When HfSnTe2Se2 (C2) is calculated with DFT-PBE, the effective mass of electrons is 0.59 m_0.
We ran HSE06@PBE on trigonal ZrHfS4 (P-3m1) and found that its theoretical bandgap energy is 1.67 eV.
We ran rSCAN on CuAlSiSe4 (I-4) (remark: doubtful: it includes the strain energy of another functional's geometry) and found that its heat of formation is -0.64 eV atom⁻¹.
We ran DFT-PBE on monoclinic Li2ZrO3 (C2/c) (-3% biaxial strain in the (001) plane) and found that its theoretical Eg^dir is 3.885 eV. In the lab, unstrained Li2ZrO3 (C2/c) shows a smallest direct gap of 5.5 eV (powder, UV-vis diffuse reflectance).
We ran rev-vdW-DF2 on trigonal MoWTe4 (P-3m1) (under biaxial strain of +0.8% in the (0001) plane) and found that its effective mass of electrons is 0.52 m_0.
When AlAs (under biaxial strain of +1% in the (001) plane) is calculated with DFT-PBEsol, the lowest zone-center optical phonon frequency (negative if imaginary) is 347.1 cm^-1.
When monoclinic As4P3Cl3 (Pc) (+2.25% biaxial strain in (001), no Poisson relaxation) is calculated with HSE06@PBE, the theoretical Eg^dir is 1.237 eV.
When vacancy-ordered double perovskite PtK2Br6 (Fm-3m) (under biaxial strain of -1.5% in the (001) plane) is calculated with DFT (LDA), the lowest zone-center optical phonon frequency (negative if imaginary) is -43.26 cm^-1.
When Ga2AlAs3 (Imm2) (+3% biaxial strain in the (001) plane) is calculated with DFT-PBEsol (remark: without LO-TO splitting), the highest phonon wavenumber at q = 0 (without LO–TO splitting) is 337 cm^-1.
When cubic InAg2Mg (Fm-3m) is calculated with vdW-DF-C09 (remark: without LO-TO splitting), the highest phonon wavenumber at q = 0 (without LO–TO splitting) is 213 cm^-1.
We ran DFT (LDA) on tetragonal TiZrN2 (P4/mmm) and found that its heat of formation is -2.33 eV atom⁻¹.
We ran DFT-PBEsol on trigonal GaBP2 (P3m1) (+2% biaxial strain in (0001), no Poisson relaxation) and found that its strain energy is 9.993 meV atom⁻¹ and its ⟨σ∥⟩ (tension positive) is 4.923 GPa.